the indium sulfide InS in No. 58 (-1% biaxial strain in the (100) plane) was studied in optB88-vdW, where its average volume per atom equals 24.6 A^3/atom. In the lab, unstrained InS (Pnnm) shows a volume of 23.29 Å³/atom (diffraction).

AuRhO2 in P63/mmc was studied in N12, where its lowest zone-center optical phonon frequency (negative if imaginary) equals 69.35 cm-1.

the gallium selenide GaSe in No. 194 was studied in HSE06+D3(BJ) (remark: doubtful: it includes the strain energy of another functional's geometry), where its ΔH$_{f}$ equals -0.31 eV atom⁻¹. Experimentally, GaSe (phase not stated) has a formation enthalpy of -38.5 kcal/mol (298 K).

the lutetium indium gallium nitride LuIn$_{2}$Ga$_{2}$N$_{5}$ in No. 44 was studied in r2SCAN, where its directional harmonic mean hole mass ⟨1/m$_{h}$*⟩⁻¹ equals 0.629 m_e.

intermetallic Ag$_{3}$AuSn in No. 8 was studied in PBEsol, where its calculated electronic band gap equals 0.00 eV.

the tin sulfide SnS in No. 62 (-1.2% uniaxial strain along [001]) was studied in optB86b-vdW, where its strain energy equals 0.279 meV per atom and its tension-positive uniaxial stress equals -0.294 GPa.

Within HSE06, intermetallic HfPdAgAl in No. 216 (at 10 GPa) (remark: without LO-TO splitting) is found to have a highest-frequency Γ mode without LO–TO splitting of 254 cm-1.

Within PBEsol+DMFT, intermetallic WRh$_{2}$ in No. 71 is found to have a largest local d moment surviving at long times in the paramagnet of 0.067 μB, a largest equal-time local magnetic moment of any d shell of 1.266 μB and a mass enhancement m*/m of 1.112.

Within optB88-vdW, the potassium niobium oxide KNbO$_{3}$ in No. 38 (-1.6% biaxial strain in the (010) plane) is found to have an average volume per atom of 13.0 A^3/atom. As measured, unstrained KNbO3 (Amm2) has a volume of 12.94 Å³/atom (diffraction).

Within PBEsol, LiTlS in P3m1 is found to have a Debye temperature from elastic constants of 132.5 K.

PbZn3TeSe3 in Pm was studied in r2SCAN, where its average volume per atom equals 27.0 A^3/atom.

Mn5S2Te3 in R3m was studied in HSEsol (remark: not the ground state), where its calculated electronic band gap equals 0.90 eV.

Na$_{3}$VS$_{3}$Se in No. 160 was studied in PBEsol, where its ΔH$_{f}$ equals -0.95 eV atom⁻¹.

intermetallic Ru$_{2}$Ni$_{3}$Ag in No. 123 was studied in r2SCAN (remark: without LO-TO splitting), where its highest-frequency Γ mode without LO–TO splitting equals 255 cm-1.

Within PBEsol, Li2MgGeSe2S2 in C2 is found to have a longitudinal sound velocity v$_{l}$ (polycrystalline) of 4.270 km/s, a polycrystalline transverse sound velocity of 2.157 km/s and a Debye temperature from elastic constants of 255.9 K.

IrOI2 in Immm was studied in r2SCAN+D3(BJ), where its D(E) averaged from about 0.2 eV below to about 0.2 eV above E$_{F}$ equals 0.559 states/eV per atom and its mean Fermi velocity ⟨v$_{F}$⟩ equals 4.832 10⁵ m/s.

intermetallic GaSc$_{2}$Au in No. 225 was studied in WC (remark: doubtful), where its mean Fermi velocity ⟨v$_{F}$⟩ equals 3.077 10⁵ m/s.

Within PBEsol, the iridium tantalum oxide IrTaO$_{4}$ in No. 109 is found to have a ΔH$_{f}$ of -1.90 eV atom⁻¹.

Sr3AsIBr2 in P4/mmm was studied in LDA, where its conduction-band effective mass equals 0.28 m_e.

Hf2NbS3Te3 in P3m1 was studied in LDA (VWN), where its D(E) averaged from about 0.2 eV below to about 0.2 eV above E$_{F}$ equals 0.533 states/eV per atom.

Within OFR2, BaAgGa3 in I4mm (+0.8% biaxial strain in the (001) plane) is found to have an average volume per atom of 22.5 A^3/atom.

Li6Au2IBr3 in C2 was studied in LDA (remark: doubtful: it includes the strain energy of another functional's geometry), where its ΔH$_{f}$ equals -1.16 eV atom⁻¹.

Within PBEsol, Tl3InP2As2 in C2 is found to have an average volume per atom of 28.2 A^3/atom.

Within PBEsol, ordered Sn$_{1.5}$Si$_{1.5}$N$_{4}$ in No. 166 (remark: without LO-TO splitting) is found to have a highest-frequency Γ mode without LO–TO splitting of 849 cm-1.